DFT-PBEsol gives Cr2WMoN4 [P3m1] (-1.2% biaxial strain in the (0001) plane) (remark: doubtful) a volume per atom of 8.8 A^3/atom.
DFT-PBEsol predicts that Ni₂FeMn [Cmmm] has a volume per atom of 10.8 A^3/atom.
DFT-PBEsol gives VTaS₅ [Pm] (under an applied pressure of 6 GPa) a volume per atom of 17.5 A^3/atom.
DFT-PBE gives CdCoDy₄ [F4̄3m] a volume per atom of 25.1 A^3/atom.
PET-OMAD-S (machine-learned potential) gives Sn₃Si₂C₃ [Amm2] a volume per atom of 17.6 A^3/atom.
WC gives CuPbPF [P4/mmm] a volume per atom of 18.4 A^3/atom.
rev-vdW-DF2 predicts that BiCaS₂F [P4/nmm] has a volume per atom of 21.9 A^3/atom.
Measurements on unstrained GeTe (Fm-3m) find a volume of 26.81 Å³/atom (diffraction). DFT-PBEsol gives cubic GeTe [Fm-3m] (+3% biaxial strain in the (001) plane) a volume per atom of 27.3 A^3/atom.
DFT-r2SCAN predicts that ordered In₁.₅Al₁.₅N₂P [P3m1] (under an applied pressure of 3 GPa) has a volume per atom of 15.6 A^3/atom.
Stillinger-Weber (force field) predicts that ordered Cd₀.₄Hg₀.₄Zn₀.₂Se [Imm2] has a volume per atom of 26.8 A^3/atom.
vdW-DF-cx predicts that ReWO₆ [P4/mmm] (under an applied pressure of 7.5 GPa) has a volume per atom of 13.2 A^3/atom.
PBE+D3(BJ) predicts that KS₃Cl [R3m] has a volume per atom of 28.1 A^3/atom.
When unstrained CdS (F-43m) is measured, the volume is 24.81 Å³/atom (diffraction). DFT-PBE gives CdS (cadmium sulfide) [P6₃mc] (biaxially strained by -0.5% in the (101̄0) plane) a volume per atom of 26.0 A^3/atom.
PET-OMat-S (machine-learned potential) predicts that AlMnLa₂O₆ [P4/mmm] (under an applied pressure of 5 GPa) has a volume per atom of 11.3 A^3/atom.
MACE-MPA-0 (machine-learned potential) predicts that Nb₂HfCN₂ [P3̄m1] has a volume per atom of 11.4 A^3/atom.
DFT-PBEsol predicts that LuCsC₂O₆ [C2/c] (under an applied pressure of 5 GPa) has a volume per atom of 12.7 A^3/atom.
When La2CuO4 (Cmce) is measured, the volume is 13.63 Å³/atom (diffraction). DFT-PBEsol gives high-temperature tetragonal lanthanum cuprate a volume per atom of 13.2 A^3/atom.
Experiment gives SrZrO3 (Pnma) a volume of 13.79 Å³/atom (diffraction). DFT (LDA) gives SrZrO₃ (strontium zirconate) [P4mm] a volume per atom of 13.8 A^3/atom.
PET-OMat-S (machine-learned potential) gives In3AlAs3Bi [R3m] a volume per atom of 30.4 A^3/atom.
PET-OMAD-S (machine-learned potential) gives SnIn₂AgAu₄ [Pmm2] (uniaxial strain ∥ [100]: -0.75%) a volume per atom of 19.7 A^3/atom.
PET-MAD-S 1.6 (machine-learned potential) gives ordered Sc₁.₅Al₀.₅BN₃ [Cm] a volume per atom of 10.6 A^3/atom.
AM05 predicts that PtNi [Pm3̄m] has a volume per atom of 12.7 A^3/atom.
optB88-vdW predicts that NbTiBa₂O₆ [P4/mmm] (biaxially strained by -2% in the (001) plane) has a volume per atom of 13.2 A^3/atom.
In the lab, unstrained TiO2 (P42/mnm) shows a volume of 10.41 Å³/atom (diffraction). DFT-PBEsol predicts that TiO2 [P6422] (-1% biaxial strain in the (0001) plane) has a volume per atom of 19.5 A^3/atom.
SevenNet-l3i5 (machine-learned potential) gives AlV₆P [Pm3̄] a volume per atom of 13.0 A^3/atom.
GFN1-xTB (tight binding) predicts that Al₄NP₂As [R3m] has a volume per atom of 19.3 A^3/atom.
DFT-PBE predicts that FeCo3PtNi3 [P4mm] has a volume per atom of 11.7 A^3/atom.
DFT-PBE predicts that HfTa3Si3Ge [Pm] has a volume per atom of 16.2 A^3/atom.
In experiments on TiSi2 (Fddd), the volume is 14.14 Å³/atom (diffraction). vdW-DF-cx gives TiSi₂ (titanium disilicide) [Fm3̄m] a volume per atom of 17.6 A^3/atom.
PET-OMat-S (machine-learned potential) gives SnGe₇Si₄ [Cm] (biaxially strained by -2.25% in the (010) plane) a volume per atom of 22.7 A^3/atom.
GFN1-xTB (tight binding) gives ordered In₀.₇₅Ga₀.₂₅N [P3m1] (uniaxial strain ∥ [0001]: +1.6%) a volume per atom of 16.2 A^3/atom.
MACE-MPA-0 (machine-learned potential) predicts that RbScCuN2 [P-4m2] has a volume per atom of 19.3 A^3/atom.